Computed values

Task: estimate the r²SCAN result for Ni2Mn2BaAs3 (Cmc2_1).
Answer: V/N 19.1 A^3/atom

Q: What does r²SCAN give for AlBaH3 (Cmcm)?
A: The V/N is 17.1 A^3/atom.

Q: What does r2SCAN+U give for CrGdTeO6 (P-31c)?
A: The V/N is 12.6 A^3/atom.

Task: estimate the vdW-DF-cx result for LiNbO3-type magnesium metastannate.
Answer: V/N 11.3 A^3/atom

Task: estimate the r²SCAN result for FeTi (P6_3/mmc).
Answer: V/N 14.0 A^3/atom
In experiments on FeTi (Pm-3m), the volume is 13.18 Å³/atom (diffraction).

Q: What does r²SCAN give for KLa4BiSe8 (I-4)?
A: The V/N is 27.5 A^3/atom.

Q: What does r2SCAN+D4 give for S2O3Cl3 (P-1) (spin-paired calculation)?
A: The V/N is 21.9 A^3/atom.

Task: estimate the GGA-PBE result for Ni2SbTe2 (P6_3/mmc).
Answer: V/N 21.7 A^3/atom
As measured, it has a volume of 20.63 Å³/atom (diffraction).